Q: What does r2SCAN meta-GGA give for rhodium monoboride (space group Immm, #71)?
A: The volume is 10.7 Å³ per atom.

Q: What does r2SCAN meta-GGA give for TaIrRhZn (space group I-4m2, #119) ([001] axis strained uniaxially by +1.5%)?
A: The volume is 14.7 Å³ per atom.

Q: What does r2SCAN meta-GGA give for In2GaAl3P6 (space group P-4m2, #115)?
A: The volume is 22.1 Å³ per atom.

Task: estimate the DFT (PBEsol) result for AuAsTe4 (space group C2/m, #12).
Answer: volume 26.1 Å³ per atom

In the lab, TeSeO4 (P1) shows a volume of 15.14 Å³/atom (diffraction).
Task: estimate the r²SCAN+D3(BJ) result for TeSeO4 (space group Pmc21, #26).
Answer: volume 14.7 Å³ per atom

In experiments on unstrained Gd2Si2O7 (P-1), the volume is 12.29 Å³/atom (diffraction).
Task: estimate the HSE06 hybrid DFT result for gadolinium disilicate (space group C2/m, #12) (+0.75% (100) biaxial strain).
Answer: volume 13.6 Å³ per atom

Task: estimate the r²SCAN+rVV10 result for AgAl3 (space group Cmcm, #63).
Answer: volume 16.3 Å³ per atom

Q: What does r2SCAN meta-GGA give for BeZn3Hg2S5Se (space group Cm, #8)?
A: The volume is 21.1 Å³ per atom.

Task: estimate the SevenNet-0 (machine-learned potential) result for ordered Sr1.5Ca0.5Ga (space group P4/mmm, #123).
Answer: volume 35.4 Å³ per atom

Task: estimate the r²SCAN+rVV10 result for LaFBr2 (space group P63/mmc, #194).
Answer: volume 26.7 Å³ per atom

Q: What does r2SCAN meta-GGA give for Pb5CdS5Se (space group P3m1, #156) ([0001] axis strained uniaxially by -1%)?
A: The volume is 25.9 Å³ per atom.

Task: estimate the rMS-RPBEl result for half-Heusler TiPtGe ([111] axis strained uniaxially by +2%).
Answer: volume 17.7 Å³ per atom

Q: What does DFT-LDA give for ScAlF6 (space group Fm-3m, #225)?
A: The volume is 13.3 Å³ per atom.

Task: estimate the vdW-DF2 result for ScCdGa (space group P-6m2, #187).
Answer: volume 21.6 Å³ per atom

Task: estimate the Stillinger-Weber (force field) result for Cd3SSe2 (space group P3m1, #156).
Answer: volume 26.7 Å³ per atom

Q: What does HSE06 hybrid DFT give for Pt4Cu (space group I4/m, #87)?
A: The volume is 14.6 Å³ per atom.

Task: estimate the MACE-MPA-0 (machine-learned potential) result for BeOsSn (space group I4mm).
Answer: volume 14.3 Å³ per atom

Q: What does DFT-LDA give for TiMo2Al2 (space group P4/mbm, #127)?
A: The volume is 14.9 Å³ per atom.

Q: What does DFT-LDA give for InGa2P3 (space group P3m1, #156)?
A: The volume is 21.5 Å³ per atom.

Q: What does r2SCAN meta-GGA give for Si4C3Ge (space group Pmm2, #25)?
A: The volume is 12.3 Å³ per atom.

Q: What does HSE06+D3(BJ) give for Si2Sb2TeSe5 (space group P1, #1) (under 3 GPa)?
A: The volume is 23.9 Å³ per atom.

Task: estimate the HSE06 hybrid DFT result for Ta3Nb4 (space group I4/mmm, #139) (+0.75% (110) biaxial strain).
Answer: volume 18.0 Å³ per atom

Task: estimate the HISS result for BaMn2Bi2 (space group I4/mmm) (at 1.5 GPa).
Answer: volume 30.0 Å³ per atom

Task: estimate the HSE06 hybrid DFT result for Y3Sb2Te (space group P-3m1).
Answer: volume 29.5 Å³ per atom

Task: estimate the DFT (PBEsol) result for CaNi3ZnAl (space group P2/m, #10) ([100] axis strained uniaxially by -1%).
Answer: volume 14.5 Å³ per atom

Q: What does r2SCAN meta-GGA give for AuGeTe4 (space group C2/m, #12) (-2.4% (010) biaxial strain)?
A: The volume is 26.4 Å³ per atom.

Q: What does DFT (PBEsol) give for RuRh2Zn (space group P4/mmm, #123)?
A: The volume is 13.3 Å³ per atom.

Q: What does DFT (PBEsol) give for LuNi2Si2 (space group I4/mmm, #139) ([100] axis strained uniaxially by +1%)?
A: The volume is 14.1 Å³ per atom.

Task: estimate the HSE06 hybrid DFT result for IrIn6 (space group P4/mmm, #123) (-3% (001) biaxial strain).
Answer: volume 23.4 Å³ per atom

Task: estimate the r2SCAN meta-GGA result for In5NAs3Sb (space group R3m, #160) (under 0.5 GPa).
Answer: volume 26.7 Å³ per atom

Task: estimate the HSE06 hybrid DFT result for TiNbCu3Al (space group Amm2, #38).
Answer: volume 14.2 Å³ per atom

Q: What does GFN1-xTB (tight binding) give for Ti4ZrV3C4 (space group R3m, #160) (remark: doubtful: it relaxed to a cell whose proportions differ from the given one's by over 8%)?
A: The volume is 11.7 Å³ per atom.